Computed values

At the PBEsol level, a S dopant on a B site (6-fold site) in MnIrB₂P₂ (P1) (1/12 substitution) shows a substitution energy of -0.76 eV.

At the PBEsol level, Ga₄SbAs₃ (P4̄3m) shows a volume of 24.1 Å³ per atom.

According to BLYP, a (1 0 1)-oriented surface of Zr₂Fe (I4/mcm) (slab thickness = 8.3 Å) has a work function of 2.75 eV.

At the LDA level, a neutral vacancy on the P sublattice (next to 1 Ga and 3 In) in In₂GaAlP₄ (R3m) (32-atom supercell, referenced to the pure elements) (remark: doubtful: it includes the strain energy of another functional's geometry) shows a formation energy of 2.63 eV.

According to PBE, the (010) surface of PtGe2 (Pnnm) (6.3 Å film) has a density of states within about 0.2 eV of the Fermi level of 0.496 states/eV per atom.

According to PBE, SiGe₃As₄O₂ (P1) (remark: doubtful: it includes the strain energy of another functional's geometry) has a formation energy of -0.43 eV per atom.

At the PBEsol level, a neutral Ba vacancy in Ba (Im-3m) (32-atom cell) shows a density of states within about 0.4 eV of the Fermi level of 1.504 states/eV per atom.

According to LDA, a P dopant on a Si site (site 5 of 5) in Ge₇Si₅ (P3m1) (5% P doping) (remark: doubtful: the moment doesn't fit the electron count, so bands are partly filled on this k-mesh) has a net spin moment of the cell of 0.560 μB and a largest spin moment on one atom of 0.064 μB.

According to RPBE, a (0 0 1)-oriented surface of ReSTe (F4̄3m) (slab thickness = 15.3 Å) has a work function of 4.61 eV.

At the r2SCAN level, Ac₄O₄BrCl₃ (I4mm) shows a static dielectric constant of 13.4.

According to r²SCAN+D3(BJ), a neutral Sn-on-Se antisite (site 5 of 6) in HfSnPtSe6 (P3m1) (36-atom cell) (remark: doubtful) has a net spin moment of the cell of 0.216 μB and a largest spin moment on one atom of 0.012 μB.

According to PBE, a neutral Cu interstitial in Ga₂AlN₃ (Cm) (supercell of 36 atoms) has a calculated widest gap near the Fermi level of 2.047 eV and a calculated gap between filled and empty levels of 0.000 eV. In experiments on Ga2AlN3 (alloy, P63mc), the band gap is 4.09 eV (film, photoluminescence peak).